DFT results

[DFT-r2SCAN] Heusler FeCo2Ge, uniaxially strained by -0.8% along [111]: volume = 11.5 Å³/atom
[MACE-MPA-0+D3(BJ) (machine-learned potential)] Cs2CaMgI2Br4 [I4/mmm]: volume = 36.7 Å³/atom
[vdW-DF2] Ca2In2S5 [P-3m1, no. 164], -1.6% isotropic strain within the (0001) plane: total energy per atom referenced to zero strain = 3.943 meV per atom, half-trace of the in-plane stress tensor (compression negative) = -1.433 GPa
[SevenNet-0 (machine-learned potential)] Ba2NiAgN [P4/mmm, no. 123]: volume = 25.3 Å³/atom
[GW (G₀W₀@HSE06)] MgMoO4 [I4_1/a, no. 88]: calculated energy band gap = 4.44 eV [observed: MgMoO4 (C2/m): optical gap 4.97 eV (the energy at which the edge's Urbach tails converge, from 100 to 500 K, by optical absorption, on a single crystal)]
[evGW0@PBEsol] B7NAs6 [R3]: calculated energy band gap = 2.15 eV
[DFT-PBEsol] La2CoNiO6 [R-3, no. 148], shear strain of +2.4% between the [11-20] and [1-100] directions: magnetic moment per atom = 0.21 μB per atom
[DFT-HSE06] B19 WIr, -2.25% isotropic strain within the (010) plane: density of states N(E) averaged over approximately EF ± 0.2 eV = 0.442 states/eV per atom, average Fermi velocity = 6.704 10⁵ m/s, total energy per atom referenced to zero strain = 39.49 meV per atom, half-trace of the in-plane stress tensor (compression negative) = -19.60 GPa
[MN12-L] BaTa2O6 [P-31m, no. 162]: calculated direct band gap = 5.106 eV [observed: BaTa2O6 (tetragonal, P4/mbm): band gap 3.8 eV]
[DFT-PBEsol] InGaB2N4 [I-42m, no. 121], under 3 GPa pressure: volume = 9.0 Å³/atom
[DFT-r2SCAN] La2LuZr3Ga4 [C222, no. 21]: density of states N(E) averaged over approximately EF ± 0.4 eV = 0.996 states/eV per atom, G_VRH = 36.71 GPa, Hill Young's modulus EH = 94.59 GPa, max. Γ phonon freq. (computed cell) = 217.9 cm⁻¹, mixing energy relative to LaLu2Ga2 and LaZr2Ga2 in the I4/mmm structure = 17.02 meV per atom, νH = 0.288
[rSCAN] HgSnF6 [R-3, no. 148], cell parameters taken from HgPbF6: calculated direct band gap = 3.104 eV
[PET-OMat-S (machine-learned potential)] WCrMo [Fmm2, no. 42]: max. Γ phonon freq. (computed cell) = 294.1 cm⁻¹, mixing energy relative to WCr2 and WMo2 in the I4/mmm structure = 35.10 meV per atom
[DFT (LDA)] AgAlSiS4 [I-4, no. 82], +0.5% isotropic strain within the (001) plane: volume = 20.6 Å³/atom
[BLYP] Na3LiSe2 [P-4m2, no. 115]: volume = 25.4 Å³/atom
[DFT-r2SCAN] TiRhAg2 [I4/mmm], at 4.5 GPa (remark: without LO-TO splitting): highest-frequency Γ mode without LO–TO splitting = 239 cm⁻¹
[M06] ilmenite-type MgSiO3, uniaxially strained by -0.75% along [1-100]: calculated direct band gap = 9.375 eV [observed: unstrained MgSiO3 (enstatite, Pbca): band gap 8.8 eV (300 K, normal-incidence specular reflectance)]
[DFT-r2SCAN] Mn2Bi [P4/nmm] (remark: not the ground state; without LO-TO splitting): highest-frequency Γ mode without LO–TO splitting = 178 cm⁻¹
[WC] AgSc2AsSe2 [I-4m2, no. 119], uniaxially strained by +3% along [100], zero transverse strain: calculated direct band gap = 1.465 eV
[DFT-r2SCAN] SrInClBr2 [P21/m], +2.4% biaxial strain in the (001) plane, other dimensions held: total energy per atom referenced to zero strain = 4.232 meV per atom, half-trace of the in-plane stress tensor (compression negative) = 0.776 GPa
[DFT-PBEsol] In5AlN6 [R3]: E_form = -0.22 eV/atom
[DFT-PBEsol] V5Pt [Cmmm, no. 65]: E_form = -0.29 eV/atom
[optB88-vdW] Sn2SiGe3 [P3m1]: volume = 27.8 Å³/atom
[PBEsol+SOC] MgLu2IrO6 [R-3, no. 148], cell parameters taken from MgLu2CoO6: density of states N(E) averaged over approximately EF ± 0.2 eV = 0.433 states/eV per atom, largest local spin magnetic moment μ_spin = 0.165 Bohr magnetons, largest magnitude of the atomic orbital moment μL = 0.129 Bohr magnetons
[DFT (LDA)] Li3POSe3 [Cm]: volume = 18.3 Å³/atom
[DFT-r2SCAN] ScAsO3 [R3m, no. 160]: hole effective mass (harmonic mean over directions) = 1.858 m₀
[SevenNet-l3i5 (machine-learned potential)] SrLa2TiO6 [R-3, no. 148]: E_form = -3.20 eV/atom
[DD-RSH-CAM] sulvanite-type Cu3VTe4 [P-43m] (remark: doubtful: the step to a band edge, which was taken from another method's bands, may not hold here): calculated direct band gap = 1.527 eV
[DFT-PBEsol] FePtNi2N [P4/mmm, no. 123] (remark: not the ground state): density of states N(E) averaged over approximately EF ± 0.4 eV = 1.058 states/eV per atom, G_VRH = 85.23 GPa, Hill Young's modulus EH = 229.6 GPa, C11 = 398.8 GPa, C12 = 184.0 GPa, C13 = 175.1 GPa
[MS1] CdZn3S4 [Amm2], +1.6% biaxial strain in the (001) plane: calculated energy band gap = 2.13 eV [observed: Cd0.25Zn0.75S (alloy, P63mc): band gap 3.2 eV (film, optical absorption)]
[SCAN+rVV10] Pr2CoCu3B4 [C222, no. 21]: magnetic moment per atom = 0.55 μB per atom
[DFT-PBEsol] ScZr2ZnN [P4/mmm, no. 123]: bulk elastic modulus = 141 GPa